Computed values

Task: estimate the DFT-r2SCAN result for orthorhombic TaCu5 (space group Cmmm).
Answer: cell volume per atom 12.7 Å³ per atom

Q: What does rVV10 give for C30H16N9 (space group P-1) (at 2 GPa) (remark: doubtful)?
A: The cell volume per atom is 9.9 Å³ per atom.
In experiments on C30H16N9 (P-1) at ambient pressure, the volume is 11.43 Å³/atom (100 K, diffraction).

Task: estimate the HSEsol result for cubic Ba2ZnSeO6 (space group Fm-3m).
Answer: cell volume per atom 12.2 Å³ per atom

Q: What does DFT-PBEsol give for CdGeN2 (space group I-42d)?
A: The cell volume per atom is 13.0 Å³ per atom.

Q: What does SCAN give for orthorhombic ordered Ga0.75Al0.25P0.25As0.75 (space group Pmm2)?
A: The cell volume per atom is 22.2 Å³ per atom.

Q: What does DFT-PBEsol give for Ca2Rh3Pt (space group R-3m) (at 5 GPa)?
A: The cell volume per atom is 16.9 Å³ per atom.

Q: What does DFT-PBEsol give for orthorhombic SiGe11 (space group C222)?
A: The cell volume per atom is 22.7 Å³ per atom.

Task: estimate the DFT-PBEsol result for SnCdZn2O4 (space group P3m1).
Answer: cell volume per atom 14.3 Å³ per atom

Task: estimate the DFT-r2SCAN result for monoclinic In4SiS3 (space group P2/c).
Answer: cell volume per atom 22.1 Å³ per atom

Task: estimate the PET-OMat-S (machine-learned potential) result for PtNi7 (space group P-6m2).
Answer: cell volume per atom 11.5 Å³ per atom

Task: estimate the DFT-r2SCAN result for Ge7S2SeTe4 (space group R3m) (+1.6% biaxial strain in the (0001) plane).
Answer: cell volume per atom 25.5 Å³ per atom

Task: estimate the vdW-DF2 result for chalcopyrite silver aluminum disulfide.
Answer: cell volume per atom 23.1 Å³ per atom
Experimentally, it has a volume of 20.80 Å³/atom (diffraction).

Task: estimate the BEEF-vdW result for cubic VGe (space group P213).
Answer: cell volume per atom 14.5 Å³ per atom

Task: estimate the PET-OMat-S (machine-learned potential) result for tetragonal Ti3Ni2Al (space group P4/mmm).
Answer: cell volume per atom 14.5 Å³ per atom

Task: estimate the PET-MAD-S 1.6 (machine-learned potential) result for monoclinic WSe3O12 (space group C2) (+2% strain applied along the [001] axis).
Answer: cell volume per atom 9.8 Å³ per atom

Q: What does DFT-r2SCAN give for tetragonal TiNi6Ga (space group P4/mmm)?
A: The cell volume per atom is 11.2 Å³ per atom.

Task: estimate the PET-OMat-S (machine-learned potential) result for cubic MnPtNiGa (space group F-43m) (under an applied pressure of 12 GPa).
Answer: cell volume per atom 12.8 Å³ per atom

Task: estimate the PET-OMAD-S (machine-learned potential) result for Ca4ZnCu5Al2 (space group Amm2).
Answer: cell volume per atom 17.9 Å³ per atom

Task: estimate the DFT-HSE06 result for rhombohedral W4C3 (space group R-3m).
Answer: cell volume per atom 11.2 Å³ per atom

Q: What does DFT-r2SCAN give for monoclinic TiPdAu6 (space group C2/m) (+2% strain applied along the [100] axis)?
A: The cell volume per atom is 17.0 Å³ per atom.

Q: What does MACE-MPA-0 (machine-learned potential) give for orthorhombic Cu7AgIn (space group Imm2)?
A: The cell volume per atom is 13.8 Å³ per atom.

Task: estimate the rev-vdW-DF2 result for monoclinic nickel thiogallate (NiGa2S4) (space group C2/m).
Answer: cell volume per atom 19.4 Å³ per atom

Q: What does r2SCAN+SOC give for monoclinic TiNb2Si3Ge3 (space group C2)?
A: The cell volume per atom is 15.2 Å³ per atom.

Task: estimate the optB88-vdW result for cubic Na3CaYSe4 (space group P-43m).
Answer: cell volume per atom 30.8 Å³ per atom

Q: What does SevenNet-0+D3(BJ) (machine-learned potential) give for tetragonal Ca3AsClBr2 (space group P4/mmm)?
A: The cell volume per atom is 28.2 Å³ per atom.

Q: What does DFT-PBEsol give for Na3CrF6 (space group P-31c)?
A: The cell volume per atom is 13.6 Å³ per atom.
Experimentally, Na3CrF6 (P21/c) has a volume of 12.39 Å³/atom (diffraction).

Q: What does DFT-HSE06 give for monoclinic BeCuGaSe3 (space group Cc) (-1% equibiaxial strain in (001))?
A: The cell volume per atom is 20.0 Å³ per atom.

Task: estimate the DFT-PBEsol result for monoclinic RbAlS2 (space group C2/c).
Answer: cell volume per atom 27.6 Å³ per atom

Q: What does vdW-DF-cx give for cubic TaIrCoCu (space group F-43m)?
A: The cell volume per atom is 13.5 Å³ per atom.

Q: What does DFT-r2SCAN give for MoGaOF2 (space group P4/mmm)?
A: The cell volume per atom is 14.1 Å³ per atom.

Task: estimate the MEAM (force field) result for monoclinic Mn13Co2 (space group C2/m).
Answer: cell volume per atom 12.2 Å³ per atom

Task: estimate the DFT-PBEsol result for tetragonal Ta2MoPt (space group P4/mmm).
Answer: cell volume per atom 16.4 Å³ per atom